{"compound": "WC-type NbN(11-20) surface", "system": "film 5.8 angstroms in thickness", "method": "r2SCAN", "density of states within about 0.2 eV of the Fermi level [states/eV per atom]": 0.577}
{"compound": "SnGeO4", "space_group": "Pmn2_1", "system": "neutral Ge monovacancy, 24-atom host supercell, chemical potentials taken from the elemental phases", "method": "optB88-vdW", "remark": "doubtful: it includes the strain energy of another functional's geometry", "formation energy [eV]": 11.3}
{"compound": "cubic perovskite KZnF3", "space_group": "Pm-3m", "method": "PBE", "electron effective mass [electron masses]": 0.43}
{"compound": "CaZn5O6", "space_group": "P3m1", "system": "neutral O monovacancy (site 2 of 6), supercell size: 36 atoms", "method": "PBEsol", "computed widest gap near the Fermi level [eV]": 0.861, "computed gap between filled and empty levels [eV]": 0.861}
{"compound": "SeS3", "space_group": "Im-3m", "method": "PET-OMat-S (machine-learned potential)", "shear modulus (Hill average) [GPa]": 19.68, "Young's modulus (Hill average) [GPa]": 54.35, "Poisson's ratio (Hill average)": 0.381, "longitudinal speed of sound in a polycrystal [km/s]": 5.122, "transverse speed of sound in a polycrystal [km/s]": 2.249, "elastic Debye temperature [K]": 284.9}
{"compound": "SnGe3", "space_group": "P3m1", "system": "Sb dopant on a Sn site, 11.1% Sb doping", "method": "r2SCAN", "remark": "doubtful", "density of states within about 0.4 eV of the Fermi level [states/eV per atom]": 0.132}
{"compound": "wurtzite InP", "space_group": "P63mc", "system": "Pb substituting for In, 1 in 18", "experiment": "InP (P63mc): band gap = 1.42 eV (nanostructure, 300 K, photoluminescence)", "method": "LDA", "computed gap between filled and empty levels [eV]": 0.000, "computed widest gap near the Fermi level [eV]": 0.206}
{"compound": "Fe4Ni(001) surface", "space_group": "I4/mmm", "system": "film 14.2 angstroms in thickness", "method": "PET-OMat-S (machine-learned potential)", "surface energy [J/m²]": 2.6}